{"compound": "AuAg3", "space_group": "Cmmm", "method": "WC", "remark": "doubtful", "average v_F [10⁵ m/s]": 11.40}
{"compound": "TlNbSn2", "space_group": "P63mc", "method": "PBE", "V/N [Å^3/atom]": 24.3}
{"compound": "ordered Mg0.2Zn0.8O", "space_group": "I-4m2", "system": "-1.5% biaxial strain in the (100) plane", "method": "PBE", "V/N [Å^3/atom]": 12.1}
{"compound": "Mg14CdSb", "space_group": "P-6m2", "method": "PBEsol", "calculated bandgap energy [eV]": 0.00}
{"compound": "TiSiC2", "space_group": "P3m1", "system": "at 9 GPa", "method": "r²SCANh", "calculated bandgap energy [eV]": 1.95}
{"compound": "FeCo2Sn3", "space_group": "Cmmm", "system": "-1% uniaxial strain along [100]", "method": "PBEsol", "longest Fe–neighbour distance in the first coordination sphere [Å]": 2.600, "average strain perpendicular to the loading direction [%]": 0.264}
{"compound": "PbGeSi2O8", "space_group": "C2", "method": "SevenNet-l3i5+D3(BJ) (machine-learned potential)", "formation enthalpy [eV atom⁻¹]": -1.93}
{"compound": "zeta-niobium(V) oxide", "method": "PBE+D3(BJ)", "V/N [Å^3/atom]": 12.1, "experiment": "volume = 11.91 Å³/atom (diffraction)"}
{"compound": "ScCdInO4", "space_group": "R3m", "system": "+2.4% biaxial strain in the (0001) plane", "method": "AM05", "calculated bandgap energy [eV]": 1.23}
{"compound": "vanadium(III) oxide (V2O3)", "space_group": "Pnma", "method": "PBE", "total magnetic moment per atom [μB per atom]": 0.63}
{"compound": "TiPtSi", "space_group": "Pnma", "system": "+1.6% biaxial strain in the (001) plane", "method": "r2SCAN", "V/N [Å^3/atom]": 15.1}
{"compound": "CSi3", "space_group": "R-3m", "method": "GFN1-xTB (tight binding)", "lowest optical phonon frequency at Γ (imaginary shown as negative) [cm-1]": -248.0}
{"compound": "Ba3HfSn2O9", "space_group": "Cmmm", "method": "PBE", "formation enthalpy [eV atom⁻¹]": -2.61}
{"compound": "ZnAuInO4", "space_group": "R3m", "method": "PBE", "remark": "doubtful: it includes the strain energy of another functional's geometry", "formation enthalpy [eV atom⁻¹]": -0.77}
{"compound": "MoSi2-type Hf2Cu", "space_group": "I4/mmm", "method": "r²SCAN+SOC", "near-Fermi-level density of states (DOS, window half-width ≈ 0.2 eV) [states/eV per atom]": 0.463, "average v_F [10⁵ m/s]": 3.794}
{"compound": "ScGaIn2O6", "space_group": "R3", "system": "+1.8% shear strain between [11-20] and [0001]", "method": "PBEsol", "remark": "doubtful", "orientationally averaged effective hole mass (harmonic average) [m_e]": 1.984}
{"compound": "iron(III) chloride (FeCl3)", "system": "2D sheet", "method": "revPBE", "remark": "not the ground state", "highest spin moment of any atom [μ_B]": 3.840}
{"compound": "CaSn2AsBi", "space_group": "P3m1", "method": "PW91", "remark": "doubtful: it includes the strain energy of another functional's geometry", "formation enthalpy [eV atom⁻¹]": -0.22}
{"compound": "PtFe3", "space_group": "P2/m", "method": "PBE", "average Fe-site bond length (14 nearest neighbors) [Å]": 2.740}
{"compound": "Si4C3Ge", "space_group": "P3m1", "method": "rev-vdW-DF2", "V/N [Å^3/atom]": 13.3}
{"compound": "Ni9GaAl2", "space_group": "P4/mmm", "system": "+3% uniaxial strain along [100], other dimensions held", "method": "LDA", "remark": "doubtful", "near-Fermi-level density of states (DOS, window half-width ≈ 0.4 eV) [states/eV per atom]": 0.915, "spin polarization ratio near the Fermi energy [%]": -16.27}
{"compound": "ordered Cs0.5K0.5GeCl3", "space_group": "P4/mmm", "method": "PBEsol", "V/N [Å^3/atom]": 27.9}
{"compound": "D022 TaAl3", "space_group": "I4/mmm", "system": "-2% uniaxial strain along [001]", "method": "PET-OMat-S (machine-learned potential)", "remark": "without LO-TO splitting", "highest phonon wavenumber at q = 0 (without LO–TO splitting) [cm-1]": 346}
{"compound": "ordered Ge0.75Si0.25O2", "space_group": "Immm", "system": "-1.2% uniaxial strain along [100]", "method": "PBE", "V/N [Å^3/atom]": 9.3}